Computed values

We ran r²SCAN on FeHfAs (space group P-62m) (remark: not the ground state; doubtful) and found that its c44 is 120.1 GPa, its Poisson's ratio (Voigt–Reuss–Hill average) is 0.275, its polycrystalline longitudinal sound velocity is 5.031 km/s, its aggregate shear-wave velocity VS is 2.802 km/s and its Debye temperature from elastic constants is 374.8 K.
When unstrained BaZrO3 (Pm-3m) is measured, the Poisson's ratio is 0.237 (polycrystal, 96% dense, 298 K) and the Debye temperature is 544 K (from elastic constants, ultrasonic pulse echo). When BaZrO3 (space group R-3) (on the lattice of SrZrO3) is calculated with r²SCAN, the c44 is 42.44 GPa, the Poisson's ratio (Voigt–Reuss–Hill average) is 0.338, the polycrystalline longitudinal sound velocity is 5.634 km/s, the aggregate shear-wave velocity VS is 2.787 km/s and the Debye temperature from elastic constants is 377.3 K.
When Ni7PtSn8 (space group P-3m1) is calculated with SevenNet-0 (machine-learned potential), the c44 is 34.94 GPa, the Poisson's ratio (Voigt–Reuss–Hill average) is 0.396, the polycrystalline longitudinal sound velocity is 3.925 km/s, the aggregate shear-wave velocity VS is 1.626 km/s and the Debye temperature from elastic constants is 209.1 K.
We ran MACE-MPA-0 (machine-learned potential) on CuY3O (space group P4/mbm) and found that its c44 is 47.06 GPa, its Poisson's ratio (Voigt–Reuss–Hill average) is 0.255, its polycrystalline longitudinal sound velocity is 4.899 km/s, its aggregate shear-wave velocity VS is 2.808 km/s and its Debye temperature from elastic constants is 340.3 K.
When Zn2AuBaSi (space group I4mm) is calculated with MACE-MPA-0 (machine-learned potential), the c44 is 37.29 GPa, the Poisson's ratio (Voigt–Reuss–Hill average) is 0.321, the polycrystalline longitudinal sound velocity is 3.598 km/s, the aggregate shear-wave velocity VS is 1.846 km/s and the Debye temperature from elastic constants is 219.7 K.
When Au3CuAg2 (space group P3m1) is calculated with PET-MAD-S 1.6 (machine-learned potential), the c44 is 23.53 GPa, the Poisson's ratio (Voigt–Reuss–Hill average) is 0.387, the polycrystalline longitudinal sound velocity is 3.298 km/s, the aggregate shear-wave velocity VS is 1.419 km/s and the Debye temperature from elastic constants is 186.6 K.
When HfSiSe (space group P4/nmm) is calculated with GGA-PBEsol, the c44 is 98.71 GPa, the Poisson's ratio (Voigt–Reuss–Hill average) is 0.222, the polycrystalline longitudinal sound velocity is 5.203 km/s, the aggregate shear-wave velocity VS is 3.110 km/s and the Debye temperature from elastic constants is 393.6 K.
When In3AlNAs3 (space group P3m1) is calculated with GGA-PBEsol, the c44 is 23.90 GPa, the Poisson's ratio (Voigt–Reuss–Hill average) is 0.321, the Vickers hardness HV from an empirical formula is 4.181 GPa, the polycrystalline longitudinal sound velocity is 4.399 km/s, the aggregate shear-wave velocity VS is 2.260 km/s and the Debye temperature from elastic constants is 263.6 K.
When SnCu4Mg3 (space group I4/mmm) (lattice fixed to that of Mg3Cu4Al) is calculated with PET-OMat-S (machine-learned potential), the c44 is 71.67 GPa, the Poisson's ratio (Voigt–Reuss–Hill average) is 0.327, the polycrystalline longitudinal sound velocity is 4.973 km/s, the aggregate shear-wave velocity VS is 2.521 km/s and the Debye temperature from elastic constants is 342.6 K.
When MgTi4SiC2 (space group P-6m2) is calculated with PET-OMAD-S (machine-learned potential), the c44 is 54.91 GPa, the Poisson's ratio (Voigt–Reuss–Hill average) is 0.238, the polycrystalline longitudinal sound velocity is 7.240 km/s, the aggregate shear-wave velocity VS is 4.243 km/s and the Debye temperature from elastic constants is 584.4 K.
We ran PET-MAD-S 1.6 (machine-learned potential) on CdHg2SeTe2 (space group P3m1) and found that its c44 is 10.11 GPa, its Poisson's ratio (Voigt–Reuss–Hill average) is 0.367, its polycrystalline longitudinal sound velocity is 2.839 km/s, its aggregate shear-wave velocity VS is 1.299 km/s and its Debye temperature from elastic constants is 135.4 K.
We ran MACE-MPA-0 (machine-learned potential) on Pd2BaSi2 (space group P4/nmm) and found that its c44 is 37.40 GPa, its Poisson's ratio (Voigt–Reuss–Hill average) is 0.229, its polycrystalline longitudinal sound velocity is 3.314 km/s, its aggregate shear-wave velocity VS is 1.965 km/s and its Debye temperature from elastic constants is 233.6 K.
When Fe2LaSi (space group P63/mmc) is calculated with PET-OMat-S (machine-learned potential), the c44 is 18.19 GPa, the Poisson's ratio (Voigt–Reuss–Hill average) is 0.322, the polycrystalline longitudinal sound velocity is 4.809 km/s, the aggregate shear-wave velocity VS is 2.465 km/s and the Debye temperature from elastic constants is 310.5 K.
We ran LDA on K2LiMnH6 (space group P-3m1) and found that its c44 is 4.97 GPa, its max. atomic spin moment ms is 1.640 μ_B, its Poisson's ratio (Voigt–Reuss–Hill average) is 0.253, its polycrystalline longitudinal sound velocity is 4.258 km/s, its aggregate shear-wave velocity VS is 2.448 km/s and its Debye temperature from elastic constants is 349.9 K.
We ran PET-OMAD-S (machine-learned potential) on Ag6Ta7 (space group R-3m) and found that its c44 is 48.60 GPa, its Poisson's ratio (Voigt–Reuss–Hill average) is 0.353, its polycrystalline longitudinal sound velocity is 4.304 km/s, its aggregate shear-wave velocity VS is 2.050 km/s and its Debye temperature from elastic constants is 266.4 K.
When Ru2TaMg (space group Fm-3m) is calculated with r²SCAN, the c44 is 94.21 GPa, the Poisson's ratio (Voigt–Reuss–Hill average) is 0.304, the polycrystalline longitudinal sound velocity is 5.542 km/s, the aggregate shear-wave velocity VS is 2.943 km/s and the Debye temperature from elastic constants is 396.4 K.
When ordered HfCuSn0.5Si0.5As (space group P-4m2) is calculated with PET-OMat-S (machine-learned potential), the c44 is 50.10 GPa, the Poisson's ratio (Voigt–Reuss–Hill average) is 0.299, the polycrystalline longitudinal sound velocity is 4.478 km/s, the aggregate shear-wave velocity VS is 2.399 km/s and the Debye temperature from elastic constants is 309.0 K.
We ran PET-OMat-S (machine-learned potential) on RuHf3C2N2 (space group R-3m) and found that its c44 is 167.2 GPa, its Poisson's ratio (Voigt–Reuss–Hill average) is 0.244, its polycrystalline longitudinal sound velocity is 6.007 km/s, its aggregate shear-wave velocity VS is 3.496 km/s and its Debye temperature from elastic constants is 512.4 K.
When La2BiAs (space group P4/mmm) is calculated with MACE-MPA-0 (machine-learned potential), the c44 is 25.09 GPa, the Poisson's ratio (Voigt–Reuss–Hill average) is 0.226, the polycrystalline longitudinal sound velocity is 3.771 km/s, the aggregate shear-wave velocity VS is 2.244 km/s and the Debye temperature from elastic constants is 229.6 K.
We ran MACE-MPA-0 (machine-learned potential) on InNiMg5 (space group P4/mmm) and found that its c44 is 27.04 GPa, its Poisson's ratio (Voigt–Reuss–Hill average) is 0.277, its polycrystalline longitudinal sound velocity is 4.692 km/s, its aggregate shear-wave velocity VS is 2.607 km/s and its Debye temperature from elastic constants is 312.8 K.
When TaZrScO6 (space group P-31c) (lattice fixed to that of ScTiTaO6) is calculated with SevenNet-0 (machine-learned potential), the c44 is 91.17 GPa, the Poisson's ratio (Voigt–Reuss–Hill average) is 0.346, the polycrystalline longitudinal sound velocity is 6.945 km/s, the aggregate shear-wave velocity VS is 3.373 km/s and the Debye temperature from elastic constants is 497.7 K.
We ran SevenNet-0 (machine-learned potential) on D022 ZrAl3 (space group I4/mmm) and found that its c44 is 38.96 GPa, its Poisson's ratio (Voigt–Reuss–Hill average) is 0.348, its polycrystalline longitudinal sound velocity is 6.308 km/s, its aggregate shear-wave velocity VS is 3.042 km/s and its Debye temperature from elastic constants is 390.8 K.
When W8SiC3 (space group R-3m) is calculated with SevenNet-l3i5 (machine-learned potential), the c44 is 68.75 GPa, the Poisson's ratio (Voigt–Reuss–Hill average) is 0.406, the polycrystalline longitudinal sound velocity is 4.824 km/s, the aggregate shear-wave velocity VS is 1.915 km/s and the Debye temperature from elastic constants is 271.3 K.
We ran SevenNet-l3i5 (machine-learned potential) on Pt9Nb2Mg (space group P4/mmm) and found that its c44 is 63.65 GPa, its Poisson's ratio (Voigt–Reuss–Hill average) is 0.373, its polycrystalline longitudinal sound velocity is 4.099 km/s, its aggregate shear-wave velocity VS is 1.843 km/s and its Debye temperature from elastic constants is 245.3 K.